According to GGA-PBEsol, Mo₆SbS₈ (R-3) has a volume of 18 Å³/atom.
According to r²SCAN, AlAg (P-6m2) has a lowest optical phonon at the zone centre (negative if imaginary) of 129.8 cm⁻¹.
At the MS2 level, RbH (P6₃/mmc) (remark: without LO-TO splitting) shows a highest zone-center phonon of 542 cm-1.
At the HSE06@PBE level, Mg₃GeO₄ (Cm) (P = 3 GPa) shows a calculated band gap of 3.1 eV.
At the GGA-PBEsol level, NiFe₂MnB₂ (Fmm2) shows a magnetic moment of 0.9 μB/atom.
At the GGA-PBE level, L12 CdPt₃ shows a bulk modulus of 189 GPa.
At the MACE-MPA-0+D3(BJ) (machine-learned potential) level, ZnMg₃O₄ (Pm-3m) shows a volume of 10 Å³/atom.
At the EAM (force field) level, Fe₉Ni (P-6m2) shows an elastic constant C44 of 29.68 GPa, a Poisson's ratio (Hill average) of 0.381, a longitudinal speed of sound in a polycrystal of 4.335 km/s, a transverse speed of sound in a polycrystal of 1.899 km/s and an elastic Debye temperature of 280.5 K.
At the AM05 level, In₅PAs₄ (Cm) (under biaxial strain of -4.5% in the (001) plane) shows a volume of 27 Å³/atom.
At the PET-OMAD-S (machine-learned potential) level, Ni₂B (I4/mcm) (under biaxial strain of +1% in the (100) plane) shows a volume of 9 Å³/atom. Experimentally, unstrained Ni2B (I4/mcm) has a volume of 8.82 Å³/atom (diffraction).
According to PET-MAD-S 1.6 (machine-learned potential), NbTa₂N₃ (P-6) (under biaxial strain of -1% in the (10-10) plane) has an energy relative to the unstrained cell of 4.396 meV/atom and a mean in-plane stress, positive in tension of -5.899 GPa.
At the r²SCAN level, ZrSiO₄ (F-43m) (remark: doubtful) shows a hole mass (harmonic mean over directions) of 2.121 m_e.
At the MACE-MPA-0 (machine-learned potential) level, GeZr₃O₈ (P-4m2) (remark: without LO-TO splitting) shows a highest zone-center phonon of 647 cm-1.
According to GGA-PBEsol, antiperovskite Mn3GaC (Pm-3m) has a formation energy of -0.2 eV/atom.
According to PET-OMAD-S (machine-learned potential), tetragonal HfO₂ (under biaxial strain of -2% in the (001) plane) (remark: without LO-TO splitting) has a highest zone-center phonon of 698 cm-1. When unstrained HfO2 (P21/c) is measured, the highest zone-centre phonon is 773 cm⁻¹ (Raman scattering).
At the optB88-vdW level, SnSiO4 (P321) shows a calculated band gap of 2.3 eV.